Comparing methods with experiment: lattice constant a

ZrNI (R-3m)
- calculated, PBE+D3(BJ): 3.707 Å
- calculated, r2SCAN+D3(BJ): 3.723 Å
- lab: 3.718 Å (single crystal, single-crystal X-ray diffraction)

beta1-Cu3Al (Fm-3m)
- calculated, PBEsol: 5.768 Å
- calculated, r²SCAN: 5.782 Å
- calculated, PBE: 5.857 Å
- lab: 5.832 Å (Fe3Al type (D0_3))
- lab: 5.84 Å (β1, BiF3 type, listed for 300-600 C)

ScMn6Ge6 (P6/mmm)
- calculated, r²SCAN: 5.105 Å
- calculated, PBE: 5.124 Å
- lab: 5.168 Å (1.5 K, neutron powder diffraction)
- lab: 5.161 Å (diffraction)
- lab: 5.177 Å

ScRh3Si7 (R-3c)
- calculated, r²SCAN: 7.528 Å
- lab: 7.506 Å (X-ray diffraction)

ThBi2 (P4/nmm)
- calculated, r²SCAN: 4.542 Å
- lab: 4.492 Å (C38)
- lab: 4.495 Å (C38 (Cu2Sb type))

Tl3CrF6 (Fm-3m)
- calculated, PBE+U: 9.182 Å
- lab: 8.98 Å (cubic high-temperature form)

ZrFe4Al8 (I4/mmm)
- calculated, PBEsol: 8.51 Å
- calculated, PBE: 8.587 Å
- lab: 8.631 Å

UCuP2 (I4/mmm)
- calculated, PBEsol: 3.722 Å
- lab: 3.803 Å (tabulated in-plane U-U distance)

CaCu3Cr4O12 (Im-3)
- calculated, PBE+U: 7.379 Å
- lab: 7.265 Å (CaCu3Mn4O12 type)
- lab: 7.237 Å
- lab: 7.253 Å

Yb2Sn (P63/mmc)
- calculated, r²SCAN: 5.279 Å
- lab: 5.371 Å (diffraction)

MgH12TeO9 (R3)
- calculated, PBEsol: 8.931 Å
- lab: 9.029 Å

Cs2AgBiBr6 double perovskite
- calculated, LAK: 11.47 Å
- calculated, PBE0: 11.41 Å
- calculated, HSE06: 11.41 Å
- calculated, PBE: 11.47 Å
- calculated, PBEsol: 11.19 Å
- lab: 11.25 Å (cubic double perovskite, powder X-ray diffraction)
- lab: 11.278 Å (cubic double perovskite, 300 K, neutron powder diffraction)